DFT results

crystal; symmetry; system; functional; remark; result; expt.
(100) K3F2Br surface; Immm; 12.8 Å film; PBEsol; -; computed smallest direct gap 3.863 eV; -
Zn4Pt2Rh; I4/mmm; Al substituting for Zn, 25% Al; LDA; -; density of states within about 0.4 eV of the Fermi level 0.268 states/eV per atom; -
MgLa2Zn3Al4; P-4m2; neutral Al vacancy (site 3 of 3), 30-atom cell; N12; -; density of states within about 0.4 eV of the Fermi level 0.462 states/eV per atom; -
HgZn3S4; P3m1; (11-20) surface, 3.9 Å film; PET-OMAD-S (machine-learned potential); -; surface energy 0.31 J/m2; -
Pd5PtY2; Pbam; neutral Kr at an interstitial site, 32-atom cell; PBEsol; -; largest shift of a host atom 1.286 Å; -
(11-20) ordered Mg0.25Hg0.25Zn0.5S surface; R3m; 3.9 Å film; HSEsol; -; computed band gap 3.56 eV; -
Cs2Ag2HfSe4; C222; Sc substituting for Hf, 1 in 4; HSE06; -; "computed widest gap near the Fermi level 2.656 eV; computed gap between filled and empty levels 0.000 eV"; -
ordered Ba0.75Ca0.25Te0.25Se0.75; Amm2; -; HSE06; -; "density 4.769 g/cm³; mean distance to the nearest neighbour 3.212 Å; lattice constant a 4.630 Å; lattice constant b 13.23 Å; lattice constant c 9.281 Å; mean distance from Se to its 6 nearest neighbours 3.269 Å"; -
(100) Al5NiCo2 surface; I4mm; 4.0 Å film; HSE06; -; work function 4.47 eV; -
(110) Pd2Pt3Ba8 surface; C2/m; 22.9 Å film; r2SCAN+rVV10+SOC; -; computed band gap 0.00 eV; -
SnZnBa; P63/mmc; -; MACE-MPA-0 (machine-learned potential); -; volume 32.2 Å³/atom; volume 31.37 Å³/atom (diffraction)
BaNiO2; Cmcm; (100) surface, 5.6 Å film; PET-MAD-S 1.6 (machine-learned potential); -; surface energy 1.19 J/m2; -
Co6LiGe6; P6/mmm; -; SOGGA; -; computed band gap 0.00 eV; -
Nb2Au; I4/mcm; -; PBEsol; -; volume 18.0 Å³/atom; -
(100) Ni4GdAs2 surface; P42/mnm; 10.8 Å film; PBEsol; -; "density of states within about 0.2 eV of the Fermi level 0.994 states/eV per atom; spin polarisation near the Fermi level -1.47 %; largest spin moment on one atom 6.959 μB"; -
Li2NbVSe4; P-6m2; (11-20) surface, 3.4 Å film; PBEsol; -; surface energy 0.98 J/m2; -
Ga2Co5Fe; I4/mmm; neutral Fe vacancy, 32-atom cell; PBEsol+DMFT; -; "largest lasting moment of a d shell in the paramagnet 2.530 μB; largest instantaneous moment of a d shell 2.757 μB"; -
FeCo4PdPt5Cu; Pm; -; r2SCAN; doubtful: the k-mesh, or the interpolation on it, may be too coarse; "lattice constant a 5.431 Å; lattice constant b 2.709 Å"; -
TaS2; R-3m; Bi substituting for S (site 1 of 2), 1 in 16; rVV10; -; density of states within about 0.4 eV of the Fermi level 0.507 states/eV per atom; -
Mg3BN3; P4/mmm; Au substituting for Mg (5-fold site), 1 in 24; r2SCAN; -; largest spin moment on one atom 0.153 μB; -
HgCd2SnSe4; I-4; -; HSE06; -; volume 31.4 Å³/atom; -
InYAl2N4; P3m1; neutral Y-on-In antisite, under +3% of biaxial strain in the (0001) plane (on the ordered crystal's own axes), 32-atom cell, from the pure elements; PBEsol; -; formation energy -2.94 eV; -
SnIn5Sb2AsTe; P1; -; SOGGA11-X; doubtful: it includes the strain energy of another functional's geometry; energy of mixing from In5SnSb3Te and In5SnAs3Te in the P1 structure 4.067 meV/atom; -
TaGaO4; I41md; -; PBEsol; -; lowest optical phonon at the zone centre (negative if imaginary) 76.85 cm⁻¹; -